HSE06 predicts that NOBr (Pnma) has a computed band-gap energy of 2.70 eV.
PBE gives Pb3Cs2S4 (Ibam, no. 72) a computed band-gap energy of 1.23 eV.
PBE gives PdKF3 (Pnma, no. 62) a computed band-gap energy of 0.76 eV.
HSE06 gives SnAgTlTe4 (I-4, no. 82) a computed band-gap energy of 0.62 eV.
HSE06 predicts that boron fluoride oxide (Pmn21, no. 31) has a computed band-gap energy of 11.17 eV.
HSE06 gives AuAgCs2Br6 (I4/mmm, no. 139) a computed band-gap energy of 0.86 eV.
r2SCAN gives potassium scandium double tungstate (P-3m1, no. 164) a computed band-gap energy of 4.60 eV.
DD-r2SCANH with spin-orbit coupling predicts that BaCuScSe3 (Cmcm) has a computed band-gap energy of 1.58 eV.
DD-r2SCANH with spin-orbit coupling predicts that YRb3Cl6 (P21/c, no. 14) has a computed band-gap energy of 8.82 eV.
HSE06+D3 predicts that bismuth orthotantalate (I41/a, no. 88) has a computed band-gap energy of 4.51 eV. As measured, BiTaO4 (phase not stated) has a band gap of 2.7 eV.
HSE06 gives HgIn2S4 (Fd-3m) a computed band-gap energy of 1.42 eV. When HgIn2S4 (Fd-3m) is measured, the band gap is 2.0 eV (spinel).
an optimally tuned hybrid with spin-orbit coupling gives CuLuS2 (P3m1, no. 156) a computed band-gap energy of 2.58 eV.
HSE06 gives Sn3Cs4I12 (Im-3m, no. 229) a computed band-gap energy of 0.00 eV.
HSE06 predicts that Cs2NaTaS4 (Cmc21) has a computed band-gap energy of 3.73 eV.
PBE predicts that GaInS3 (Cmc21, no. 36) has a computed band-gap energy of 0.25 eV. Experimentally, GaInS3 (P61) has a band gap of 2.73 eV (imaging spectroscopic ellipsometry).
HSEsol gives PdCs2I2Br4 (Imm2, no. 44) a computed band-gap energy of 0.87 eV.
HSE06 predicts that Cd2SiO4 (Fddd) has a computed band-gap energy of 3.25 eV.
HSE06 predicts that Be2PtCa (R-3m, no. 166) has a computed band-gap energy of 0.00 eV.
r2SCAN+rVV10 predicts that AuRbS (P-6m2, no. 187) has a computed band-gap energy of 0.00 eV.
r2SCAN+rVV10 predicts that NaOH·H2O (P2, no. 3) has a computed band-gap energy of 4.45 eV.
HSE06 predicts that PdI2Br (C2, no. 5) has a computed band-gap energy of 0.53 eV.
evGW0 gives barium metaborate (P21/c, no. 14) a computed band-gap energy of 8.80 eV. Experimentally, BaB2O4 (β, R3c) has a band gap of 6.2 eV (single crystal, 298 K, direct).
GW (G0W0 from r2SCAN) gives K2B2S3O13 (P1, no. 1) (start: r²SCAN) a computed band-gap energy of 9.72 eV.
HSE06+D3 predicts that CuHgSeBr (Pmma) has a computed band-gap energy of 1.99 eV.
r2SCANh gives LiCu3S2 (Ibam) a computed band-gap energy of 1.95 eV.
r2SCAN predicts that Al2Mg3Y3Si (P-62m, no. 189) has a computed band-gap energy of 0.00 eV.
DD-RSH-CAM with spin-orbit coupling gives ZnCu2B2S5 (P1, no. 1) a computed band-gap energy of 3.23 eV.
PBE predicts that spinel cobalt rhodium oxide has a computed band-gap energy of 0.45 eV.
HSE06 predicts that thorium nitride bromide (P4/nmm, no. 129) has a computed band-gap energy of 3.51 eV.
HSE06 gives hexagonal KSF a computed band-gap energy of 9.97 eV. In experiments on K2SiF6 (Fm-3m), the optical gap is 9.6 eV (powder, 7.3 K, exciton peak in synchrotron VUV luminescence excitation spectrum).
HSE06 gives ordered Hf2Ta0.5Nb1.5O9 (P1, no. 1) a computed band-gap energy of 3.96 eV.
r2SCAN+U gives V2PbBaO6 (Pmm2, no. 25) a computed band-gap energy of 1.03 eV.